First-principles data

Within PET-MAD-S 1.6 (machine-learned potential), ThCu2Ge2 (P4/nmm, tetragonal) is found to have a stiffness matrix element C44 of 30.14 GPa, a Poisson's ratio (Voigt–Reuss–Hill average) of 0.350, a longitudinal sound velocity v_l (polycrystalline) of 4.113 km/s, a transverse wave speed c_T in a polycrystalline solid of 1.973 km/s and a Debye temperature from elastic wave velocities of 254.5 K.

NbSiC2 (P-4m2) was studied in PET-OMat-S (machine-learned potential), where its stiffness matrix element C44 equals 31.30 GPa.

Within SevenNet-l3i5+D3(BJ) (machine-learned potential), ordered Zn2Ge0.5Si0.5O4 (I-4, tetragonal) is found to have a stiffness matrix element C44 of 60.43 GPa, a Poisson's ratio (Voigt–Reuss–Hill average) of 0.357, a longitudinal sound velocity v_l (polycrystalline) of 6.041 km/s, a transverse wave speed c_T in a polycrystalline solid of 2.852 km/s and a Debye temperature from elastic wave velocities of 417.9 K.

Within MACE-MPA-0 (machine-learned potential), PbSiGe2 (P3m1, trigonal) is found to have a stiffness matrix element C44 of 18.16 GPa.

TiNb2CN2 (I4mm, tetragonal) was studied in MACE-MPA-0 (machine-learned potential), where its stiffness matrix element C44 equals 107.2 GPa, its Poisson's ratio (Voigt–Reuss–Hill average) equals 0.289, its longitudinal sound velocity v_l (polycrystalline) equals 8.187 km/s, its transverse wave speed c_T in a polycrystalline solid equals 4.459 km/s and its Debye temperature from elastic wave velocities equals 673.1 K.

Cu2MnGaTe4 (I-4, tetragonal) was studied in PET-OMat-S (machine-learned potential), where its stiffness matrix element C44 equals 17.53 GPa.

ordered Ta0.75Nb0.25Co2 (P3m1, trigonal) was studied in PET-OMat-S (machine-learned potential), where its stiffness matrix element C44 equals 76.34 GPa, its Poisson's ratio (Voigt–Reuss–Hill average) equals 0.297, its longitudinal sound velocity v_l (polycrystalline) equals 5.309 km/s, its transverse wave speed c_T in a polycrystalline solid equals 2.851 km/s and its Debye temperature from elastic wave velocities equals 406.8 K.

Within rigid-ion Morse (force field), Sc2ZnO4 (R3m, rhombohedral) is found to have a stiffness matrix element C44 of 70.51 GPa, a Poisson's ratio (Voigt–Reuss–Hill average) of 0.351, a longitudinal sound velocity v_l (polycrystalline) of 7.578 km/s, a transverse wave speed c_T in a polycrystalline solid of 3.626 km/s and a Debye temperature from elastic wave velocities of 524.6 K.

Within PET-OMat-S (machine-learned potential), PdAl2Sn2 (P-3m1, trigonal) is found to have a stiffness matrix element C44 of 13.51 GPa, a Poisson's ratio (Voigt–Reuss–Hill average) of 0.402, a longitudinal sound velocity v_l (polycrystalline) of 3.650 km/s, a transverse wave speed c_T in a polycrystalline solid of 1.479 km/s and a Debye temperature from elastic wave velocities of 178.5 K.

Within CHGNet 0.3.0 (machine-learned potential), beta-trisilicon tetranitride is found to have a stiffness matrix element C44 of 82.88 GPa, a Poisson's ratio (Voigt–Reuss–Hill average) of 0.292, a Vickers hardness H_V from an empirical formula of 13.97 GPa, a longitudinal sound velocity v_l (polycrystalline) of 10.04 km/s, a transverse wave speed c_T in a polycrystalline solid of 5.442 km/s and a Debye temperature from elastic wave velocities of 821.8 K. Experiment gives it a C44 of 108 GPa (single crystal, Brillouin scattering), a Poisson's ratio of 0.26 (ceramic, hot-pressed, 0% open porosity), a Vickers hardness of 1530 kgf/mm² (β, ceramic, hot-pressed at 2023 K, grain size 0.63 um) and a longitudinal speed of sound of 10600 m/s (β, ceramic, sintered, acicular grains in fine-grained matrix). Experiment gives Si3N4 (phase not stated) a transverse speed of sound of 6204 m/s (ceramic) and a Debye temperature of 1248 K.

Within SevenNet-0 (machine-learned potential), InScGaAlS6 (R3, rhombohedral) is found to have a stiffness matrix element C44 of 23.45 GPa, a Poisson's ratio (Voigt–Reuss–Hill average) of 0.352, a longitudinal sound velocity v_l (polycrystalline) of 5.464 km/s, a transverse wave speed c_T in a polycrystalline solid of 2.609 km/s and a Debye temperature from elastic wave velocities of 322.0 K.

Mg3Ag2S4 (P-43m, cubic) was studied in GGA-PBEsol, where its stiffness matrix element C44 equals 18.68 GPa, its Poisson's ratio (Voigt–Reuss–Hill average) equals 0.367, its longitudinal sound velocity v_l (polycrystalline) equals 4.787 km/s, its transverse wave speed c_T in a polycrystalline solid equals 2.193 km/s and its Debye temperature from elastic wave velocities equals 263.5 K.

Zr3S5Se (P3m1, trigonal) was studied in PET-OMAD-S+D3(BJ) (machine-learned potential), where its stiffness matrix element C44 equals 20.17 GPa and its Poisson's ratio (Voigt–Reuss–Hill average) equals 0.225.

Within PET-MAD-S 1.6 (machine-learned potential), HfNb4C2N3 (R3m, rhombohedral) is found to have a stiffness matrix element C44 of 158.7 GPa.

ordered GaP0.5As0.25Sb0.25 (R3m, rhombohedral) was studied in PET-OMat-S (machine-learned potential), where its stiffness matrix element C44 equals 32.49 GPa, its Poisson's ratio (Voigt–Reuss–Hill average) equals 0.244, its Vickers hardness H_V from an empirical formula equals 5.476 GPa, its longitudinal sound velocity v_l (polycrystalline) equals 4.774 km/s, its transverse wave speed c_T in a polycrystalline solid equals 2.779 km/s and its Debye temperature from elastic wave velocities equals 319.3 K.

Within MACE-MPA-0 (machine-learned potential), CdB2ZrO6 (R-3, rhombohedral) is found to have a stiffness matrix element C44 of 44.23 GPa.